Calculated properties

[rev-vdW-DF2] tetragonal Sn2CGe (space group P-4m2, tetragonal): N(E) within ~0.2 eV of EF = 0.194 states/eV per atom, ⟨vF⟩ = 3.852 10⁵ m/s
[GGA-PBEsol] tetragonal strontium peroxide (space group I4/mmm, tetragonal): average volume per atom = 14 A^3/atom; vs measured: volume = 13.76 Å³/atom (diffraction)
[GGA-PBE] TaNbSe5 (space group I4mm): average volume per atom = 40 A^3/atom
[r²SCAN] Y2VPO8 (space group I-4m2), -3% biaxial strain in the (001) plane, other dimensions held: average distance from each atom to its closest neighbor = 1.714 Å, shortest P–neighbor distance in the first coordination shell = 1.534 Å, d_max from P to its first coordination shell = 1.534 Å
[GGA-PBE] matlockite-type BaFCl, -0.5% axial strain in the [110] direction: electron effective mass m* = 0.57 mₑ
[r²SCAN] BaSrTi2O6 (space group Fm-3m), +2.4% biaxial strain in the (001) plane: theoretical electronic band gap = 2.1 eV; vs measured: Ba0.5Sr0.5TiO3 (alloy, Pm-3m): optical gap = 3.05 eV (film, spin-coated at 5500 rpm on Si(100), annealed 850 C, reflectance Tauc plot)
[GGA-PBE] L12 Ni3Pt (space group Pm-3m, cubic), same cell size and shape as PtCu3: N(E) within ~0.2 eV of EF = 1.691 states/eV per atom, ⟨vF⟩ = 2.459 10⁵ m/s, spin polarization near EF = -73.27 %, maximum site-projected spin moment = 0.795 Bohr magnetons
[GGA-PBEsol] tetragonal NbTiS4 (space group I41/a, tetragonal): structural energy difference relative to the R-3m form = -10.07 meV/atom